{"formula": "Mg2Rh4SnGe", "sg": "P4/mmm", "xc": "r2SCAN", "calculated band gap with SOC [eV]": 0.00}
{"formula": "Sr4PdPt", "sg": "P4/mmm", "xc": "r2SCAN", "calculated band gap with SOC [eV]": 0.00}
{"formula": "UFe2Ni", "sg": "P4/mmm", "xc": "r2SCAN", "calculated band gap with SOC [eV]": 0.00}
{"formula": "ordered Rb₀.₅K₀.₅AlSn", "sg": "#99", "xc": "HSE06", "calculated band gap with SOC [eV]": 0.00}
{"formula": "Ti2Ir3In2", "sg": "R-3m", "xc": "r2SCAN", "calculated band gap with SOC [eV]": 0.00}
{"formula": "NiPdNbTe₃ (nickel palladium niobium telluride)", "sg": "#11", "xc": "HSE06", "calculated band gap with SOC [eV]": 0.00}
{"formula": "Y6TeSe5", "sg": "C2/m", "xc": "r2SCAN+rVV10", "calculated band gap with SOC [eV]": 0.00}
{"formula": "Cm₂GeCl₂", "sg": "#164", "xc": "r2SCAN+rVV10", "calculated band gap with SOC [eV]": 0.33}
{"formula": "intermetallic Ti₄WAl₃", "sg": "#123", "xc": "r2SCAN", "calculated band gap with SOC [eV]": 0.00}
{"formula": "InAl₂B₂₈ (indium aluminum boride)", "sg": "#1", "xc": "HSE06", "calculated band gap with SOC [eV]": 0.00}
{"formula": "intermetallic TiTaNiAu", "sg": "#99", "xc": "r2SCAN", "calculated band gap with SOC [eV]": 0.00}
{"formula": "K₈HBr₃Cl₄", "sg": "#166", "xc": "HSE06", "calculated band gap with SOC [eV]": 4.63}
{"formula": "intermetallic CeAuAl₃", "sg": "#107", "measured": "band gap 0 eV (tetragonal BaNiSn3 type, metallic, no gap)", "xc": "r2SCAN", "calculated band gap with SOC [eV]": 0.00}
{"formula": "intermetallic Pd₆PtAg", "sg": "#225", "xc": "r2SCAN", "calculated band gap with SOC [eV]": 0.00}
{"formula": "Ba₃Au₂Zn₂Sb₄ (barium gold zinc antimonide)", "sg": "#164", "xc": "HSE06", "calculated band gap with SOC [eV]": 0.00}
{"formula": "CaIr2Si", "sg": "I41/amd", "xc": "r2SCAN", "calculated band gap with SOC [eV]": 0.00}